gadolinium titanate (space group Fd3̄m)
functional: HSE
average volume per atom: 11.9 Å^3/atom

Ge₃LiNi₅ (space group P6₃/mcm)
functional: r²SCAN
average volume per atom: 11.8 Å^3/atom

KRh2P2 (space group I4/mmm)
functional: r²SCAN
average volume per atom: 20.0 Å^3/atom
expt.: volume 19.59 Å³/atom (diffraction)

BaGaAlS4 (space group P4/nbm)
functional: r²SCAN
average volume per atom: 26.0 Å^3/atom

Ga₆LaPt₄ (space group P6̄m2)
functional: r²SCAN
average volume per atom: 17.3 Å^3/atom

Bi₂InNa₃ (space group P2₁/c)
functional: r²SCAN+rVV10
average volume per atom: 29.7 Å^3/atom
expt.: volume 30.25 Å³/atom (diffraction)

Ho8Ni16Al40C (space group Fmmm), no spin
functional: r²SCAN
average volume per atom: 15.9 Å^3/atom

Gd₃Mo₆O₂₄Y (space group P1)
functional: r²SCAN
average volume per atom: 13.7 Å^3/atom

AsErTe (space group Pnma)
functional: r²SCAN+rVV10
average volume per atom: 24.3 Å^3/atom
expt.: volume 24.27 Å³/atom (153 K, diffraction)

ordered Hg₀.₇₅Cd₀.₂₅S (space group I4̄2m)
functional: r²SCAN+rVV10
average volume per atom: 25.4 Å^3/atom

CuTa3O8 (space group P21/c)
functional: r²SCAN
average volume per atom: 11.6 Å^3/atom

Ca₇O₂Sb₃ (space group I4/mmm)
functional: r²SCAN+rVV10
average volume per atom: 23.9 Å^3/atom

YIn3S6 (space group P21/m)
functional: r²SCAN
average volume per atom: 21.7 Å^3/atom

Br₃InMg (space group Pnma)
functional: r²SCAN+rVV10
average volume per atom: 28.1 Å^3/atom
expt.: volume 28.69 Å³/atom (diffraction)

Fe₅Si₃Zr (space group Pnma)
functional: r²SCAN
average volume per atom: 12.9 Å^3/atom

F₅SrY (space group C2/c)
functional: r²SCAN+rVV10
average volume per atom: 13.4 Å^3/atom